Task: estimate the rVV10 result for TiS3 (P21/m).
Answer: volume 19.1 Å³ per atom
Experimentally, TiS3 (P21/m) has a volume of 18.12 Å³/atom (293 K, diffraction).

Q: What does DFT (r2SCAN) give for LaRh2Zn3 (P6/mmm)?
A: The volume is 17.4 Å³ per atom.

Q: What does DFT (r2SCAN) give for Sn2AuAg2 (P3m1, No. 156)?
A: The volume is 22.1 Å³ per atom.

Q: What does DFT (r2SCAN) give for orthorhombic CuSrO2?
A: The volume is 13.5 Å³ per atom.

Q: What does hybrid DFT (HSE06) give for Ga4PAsSb2 (P-4m2, No. 115)?
A: The volume is 25.1 Å³ per atom.

Q: What does PET-MAD-S 1.6 (machine-learned potential) give for Zr2Cu4Se3S3 (Cm, No. 8) (biaxial ε∥ = -4.5%, (001) plane)?
A: The volume is 19.2 Å³ per atom.

Task: estimate the PBE0 result for Bi2O2Se (I4/mmm, No. 139).
Answer: volume 18.4 Å³ per atom
Measurements on it find a volume of 18.49 Å³/atom (diffraction).

Task: estimate the DFT (r2SCAN) result for NbRb3Se4 (I-43m, No. 217).
Answer: volume 36.3 Å³ per atom

Q: What does DFT (r2SCAN) give for Cu3K2CsAs2 (R-3m, No. 166)?
A: The volume is 26.0 Å³ per atom.

Task: estimate the DFT (PBEsol) result for cubic FeBaO3 (Pm-3m, No. 221).
Answer: volume 11.7 Å³ per atom
As measured, FeBaO3 (R3m) has a volume of 13.08 Å³/atom (293 K, diffraction).

Q: What does r2SCAN+D3(BJ)-ATM give for HgCd3Te4 (R3m, No. 160)?
A: The volume is 34.8 Å³ per atom.

Task: estimate the MS1 result for ScCa2C3 (Immm, No. 71).
Answer: volume 17.4 Å³ per atom

Q: What does HSEsol give for AgSbS (C2/m)?
A: The volume is 23.5 Å³ per atom.

Q: What does rVV10 give for B3P2N (Cmcm, No. 63)?
A: The volume is 13.9 Å³ per atom.

Q: What does SG4 give for NbMg4O5 (I4/m, No. 87)?
A: The volume is 9.8 Å³ per atom.

Q: What does DFT (r2SCAN) give for Zn4SSe3 (I-42m, No. 121) (ε_[001] = -1%, uniaxial)?
A: The volume is 21.8 Å³ per atom.

Task: estimate the BEEF-vdW result for Mo3V2 (Fmmm, No. 69).
Answer: volume 14.8 Å³ per atom

Q: What does PET-OMat-S (machine-learned potential) give for Cu4Pd3Zn (Im-3m, No. 229)?
A: The volume is 13.5 Å³ per atom.

Task: estimate the DFT (PBEsol) result for V2S3 (R-3c) (at 4 GPa).
Answer: volume 14.5 Å³ per atom

Q: What does LAK give for L10 PtCo (P4/mmm, No. 123)?
A: The volume is 14.0 Å³ per atom.
In experiments on PtCo (P4/mmm), the volume is 13.34 Å³/atom (diffraction).

Q: What does PET-OMAD-S (machine-learned potential) give for CdZr2Al (P4/mmm)?
A: The volume is 19.6 Å³ per atom.

Q: What does r2SCAN+rVV10 give for Hg3Mg3Se4Te2 (P3m1, No. 156)?
A: The volume is 29.5 Å³ per atom.

Task: estimate the DFT (PBEsol) result for L12 SnNi3 (ε_[001] = +1.6%, uniaxial).
Answer: volume 12.5 Å³ per atom
Experimentally, unstrained SnNi3 (Pm-3m) has a volume of 13.03 Å³/atom (diffraction).

Q: What does PET-OMat-S+D3(BJ) (machine-learned potential) give for InSiS3 (P-31m, No. 162)?
A: The volume is 21.6 Å³ per atom.